DFT results

Task: estimate the PBE result for CuPt-type In₀.₅Ga₀.₅As (ε_biax = +3.6% in the (0001) plane) (remark: without LO-TO splitting).
Answer: ω_max(Γ) 236 cm^-1

Task: estimate the PBEsol result for Hg₂Zn₃S₄Se (Imm2) (+3% [100]/[010] shear strain).
Answer: directional harmonic mean hole mass ⟨1/m_h*⟩⁻¹ 0.166 mₑ, strain energy per atom 0.907 meV per atom and shear stress 0.437 GPa

Task: estimate the PBEsol result for CaZn3S3Se (P3m1) (remark: without LO-TO splitting).
Answer: ω_max(Γ) 364 cm^-1

Q: What does Stillinger-Weber (force field) give for Hg₃SSeTe (P3m1) (ε_biax = +0.8% in the (0001) plane)?
A: The strain energy per atom is 0.895 meV per atom and the average in-plane normal stress (+ tensile, − compressive) is 0.619 GPa.

Q: What does PBE give for HfTiZr₂S₈ (C222)?
A: The theoretical bandgap energy is 0.16 eV.

Task: estimate the MACE-MPA-0+D3(BJ) (machine-learned potential) result for Cs₂RbI₃ (I4/mmm) (+3% axial strain along [001] at fixed cross-section).
Answer: lowest zone-centre optic mode frequency (negative when imaginary) 17.47 cm^-1

Task: estimate the HSEsol result for In₃AlGa₂P₃As₃ (P31c) (remark: doubtful: it includes the strain energy of another functional's geometry).
Answer: energy per atom referenced to the P31m-ordered phase with 67% unlike pairs 0.060 meV per atom

Q: What does MACE-MPA-0 (machine-learned potential) give for GaAl₂As₃ (Cm) (ordered Cm structure with 39% unlike-atom pairs)?
A: The Hill-averaged shear modulus G_H is 34.61 GPa, the Hill-averaged Young's modulus is 90.46 GPa, the ν (Hill average) is 0.307, the calculated Vickers hardness (empirical relation) is 5.227 GPa, the longitudinal wave velocity of the polycrystalline aggregate is 5.497 km s⁻¹ and the v_t (polycrystal) is 2.903 km s⁻¹.

Task: estimate the rigid-ion Morse (force field) result for tausonite (strontium titanate) (ε_biax = +3% in the (001) plane).
Answer: lowest zone-centre optic mode frequency (negative when imaginary) 154.0 cm^-1

Q: What does PBE+D3(BJ) give for Ge3Si3N8 (C2) (-4.5% uniaxial strain along [001])?
A: The theoretical bandgap energy is 2.79 eV.

Task: estimate the r2SCAN+D3(BJ) result for Ba2TiSiO6 (Fm-3m).
Answer: E_form -3.19 eV/atom

Task: estimate the r2SCAN+D3(BJ) result for 3R-tungsten disulfide (-1% strain applied along the [0001] axis).
Answer: average volume per atom 17.8 Å³/atom
Measurements on unstrained WS2 (R3m) find a volume of 17.74 Å³/atom (diffraction).